Task: estimate the HSE06 hybrid DFT result for TiMn4Mo (F-43m) (remark: without LO-TO splitting).
Answer: highest zone-center phonon 327 cm-1

Task: estimate the GFN1-xTB (tight binding) result for GaIn4N6Sc (P3) (remark: without LO-TO splitting).
Answer: highest zone-center phonon 550 cm-1

Q: What does MACE-MPA-0 (machine-learned potential) give for BeMn2Se2Te (P3m1) (remark: not the ground state; without LO-TO splitting)?
A: The highest zone-center phonon is 488 cm-1.

Task: estimate the MACE-MPA-0 (machine-learned potential) result for CaIO6Tl (P312) (remark: without LO-TO splitting).
Answer: highest zone-center phonon 621 cm-1

Q: What does MACE-MPA-0 (machine-learned potential) give for Ni5Ti2 (R-3m) (remark: without LO-TO splitting)?
A: The highest zone-center phonon is 278 cm-1.

Task: estimate the SevenNet-0 (machine-learned potential) result for Co8Nb (I4/mmm) (remark: without LO-TO splitting).
Answer: highest zone-center phonon 232 cm-1

Q: What does GFN1-xTB (tight binding) give for B3InN4 (Amm2) (remark: doubtful: it relaxed to a cell whose proportions differ from the given one's by over 8%; without LO-TO splitting)?
A: The highest zone-center phonon is 1375 cm-1.

Q: What does r2SCAN meta-GGA give for MoAu (Pm-3m) (remark: without LO-TO splitting)?
A: The highest zone-center phonon is 110 cm-1.

Task: estimate the MACE-MPA-0+D3(BJ) (machine-learned potential) result for C4Br6 (C2/m) (remark: doubtful: it relaxed to a cell whose proportions differ from the given one's by over 8%; without LO-TO splitting).
Answer: highest zone-center phonon 2022 cm-1

Q: What does DFT (PBEsol) give for NbV2Sn (Ama2) (remark: without LO-TO splitting)?
A: The highest zone-center phonon is 247 cm-1.

Task: estimate the SevenNet-0 (machine-learned potential) result for LuRu2GeSi (I4mm) (remark: without LO-TO splitting).
Answer: highest zone-center phonon 334 cm-1

Task: estimate the MACE-MPA-0 (machine-learned potential) result for NaSbTe2 (C2/c) (remark: without LO-TO splitting).
Answer: highest zone-center phonon 136 cm-1

Task: estimate the r2SCAN+D3(BJ) result for PbH3Br (Cmc21) (remark: without LO-TO splitting).
Answer: highest zone-center phonon 1896 cm-1

Task: estimate the PET-OMat-S (machine-learned potential) result for AlH5K2 (P4/mmm) (remark: without LO-TO splitting).
Answer: highest zone-center phonon 1466 cm-1

Task: estimate the PET-OMAD-S (machine-learned potential) result for rorisite (CaClF) (-2.4% (001) biaxial strain) (remark: without LO-TO splitting).
Answer: highest zone-center phonon 354 cm-1

Task: estimate the PET-OMat-S (machine-learned potential) result for Al5CoCu (R3m) (remark: without LO-TO splitting).
Answer: highest zone-center phonon 365 cm-1

Task: estimate the PET-OMat-S (machine-learned potential) result for Au2LaSi2 (P4/nmm) (remark: without LO-TO splitting).
Answer: highest zone-center phonon 314 cm-1

Q: What does r2SCAN meta-GGA give for CaGa2Se2Te2 (Cccm) (remark: without LO-TO splitting)?
A: The highest zone-center phonon is 268 cm-1.

Q: What does HSE06 hybrid DFT give for Pd2Sn3 (P6_3/mmc) (remark: without LO-TO splitting)?
A: The highest zone-center phonon is 188 cm-1.

Task: estimate the MACE-MPA-0 (machine-learned potential) result for AcCd2BiO6 (R3) (remark: without LO-TO splitting).
Answer: highest zone-center phonon 569 cm-1

Task: estimate the PET-OMat-S (machine-learned potential) result for CsCl-type CuY (remark: without LO-TO splitting).
Answer: highest zone-center phonon 141 cm-1

Q: What does PET-OMAD-S (machine-learned potential) give for N6WZr3 (Cmc2_1) (remark: without LO-TO splitting)?
A: The highest zone-center phonon is 926 cm-1.

Q: What does MACE-MPA-0 (machine-learned potential) give for Ge2Pd7V (I4/mmm) (remark: without LO-TO splitting)?
A: The highest zone-center phonon is 219 cm-1.

Q: What does HSE06 hybrid DFT give for Pd5ZnZr (P4/mmm) (remark: without LO-TO splitting)?
A: The highest zone-center phonon is 237 cm-1.

Q: What does PET-OMat-S (machine-learned potential) give for CoNb5 (Cmmm) (remark: without LO-TO splitting)?
A: The highest zone-center phonon is 241 cm-1.

Q: What does EAM (force field) give for AlPt2Ti (P4/mmm) (remark: doubtful: it relaxed to a cell whose proportions differ from the given one's by over 8%; without LO-TO splitting)?
A: The highest zone-center phonon is 276 cm-1.

Task: estimate the DFT (PBEsol) result for AsLa4P2Se (P2/m) (remark: without LO-TO splitting).
Answer: highest zone-center phonon 256 cm-1

Task: estimate the Stillinger-Weber (force field) result for Cd6Te7Zn (R3m) (remark: without LO-TO splitting).
Answer: highest zone-center phonon 259 cm-1

Task: estimate the r2SCAN+D3(BJ) result for BrCN (P4/nmm) (remark: without LO-TO splitting).
Answer: highest zone-center phonon 2242 cm-1
Measurements on BrCN (Pmmn) find a highest zone-centre phonon of 2190 cm⁻¹ (polycrystal, 78 K, Raman).

Task: estimate the DFT (PBEsol) result for Cu2NiSn (P4/mmm) (remark: without LO-TO splitting).
Answer: highest zone-center phonon 226 cm-1

Task: estimate the CHGNet 0.3.0 (machine-learned potential) result for AgZnNbO4 (I-4) (remark: without LO-TO splitting).
Answer: highest zone-center phonon 782 cm-1

Task: estimate the MACE-MPA-0 (machine-learned potential) result for Cu4In7Ni2Sn (Pm) (remark: without LO-TO splitting).
Answer: highest zone-center phonon 207 cm-1